LiNbO3-type lithium tantalate / MACE-MPA-0 (machine-learned potential) / volume per atom: 10.9 Å^3/atom [lab value: volume = 10.56 Å³/atom (diffraction)]
PtSnSe4, 2D slab, biaxially strained in plane by +3% / PBEsol / E_vac − E_CBM: 4.76 eV
Sn2HfSiO8 (Cmm2, no. 35) / PBEsol / lowest zone-centre optic mode frequency (negative when imaginary): 97.20 cm-1 / one-third of the trace of the high-frequency dielectric tensor: 4.427 / n∞ (orientational average): 2.104
SnCuO2 (P4mm) / PBE+D3(BJ) / lowest zone-centre optic mode frequency (negative when imaginary): 147.5 cm-1
Sc2CuGeN4 (P-6m2), on the lattice of Sc2CuSiN4 / LDA / density of electronic states g(E) within roughly 0.2 eV on either side of the Fermi level: 0.424 states/eV per atom
MnPbI4 (R-3m, no. 166), lattice fixed to that of PbCdI4 / HSE06 / maximum local spin moment: 4.553 Bohr magnetons
GeBi2In2Te7 (P-3m1, no. 164) / rev-vdW-DF2 / volume per atom: 32.0 Å^3/atom
AlZr2N MAX phase, +2.4% biaxial strain parallel to (0001), zero out-of-plane strain / PBEsol / average distance from each atom to its closest neighbor: 2.461 Å / shortest Zr–neighbor distance in the first coordination shell: 2.277 Å / maximum first-shell Zr–neighbour separation r_max: 2.277 Å
cubic calcium fluoride / HSE03 / calculated VBM–CBM gap: 9.21 eV [lab value: band gap = 11.8 eV]
Ba4Zr3SnO12 (P4/mmm), +1% biaxial strain in the (001) plane / PBEsol / strain perpendicular to the (001) plane: -0.516 %
cubic silver(I) oxide / vdW-DF-C09 / elastic modulus C11: 84.80 GPa / elastic modulus C12: 87.96 GPa / elastic modulus C44: -5.56 GPa
AuLiTe (Cmcm, no. 63) / PET-OMat-S (machine-learned potential) (remark: doubtful) / lowest zone-centre optic mode frequency (negative when imaginary): -97.81 cm-1
AlB3N4 (Pmm2, no. 25) / LDA / volume per atom: 9.7 Å^3/atom
AgAuNi2F7 (Imma, no. 74) / PBE+U / unit-cell edge length a: 7.171 Å / cell length b: 10.31 Å / length of lattice vector c: 8.116 Å
GeSi2 (Imm2, no. 44), ε_biax = +1.6% in the (001) plane / r2SCAN / lowest zone-centre optic mode frequency (negative when imaginary): 108.8 cm-1
VHfO4 (Cmmm, no. 65), ε_biax = +3% in the (001) plane / PBEsol / maximum first-shell V–neighbour separation r_max: 1.974 Å / strain perpendicular to the (001) plane: -2.356 %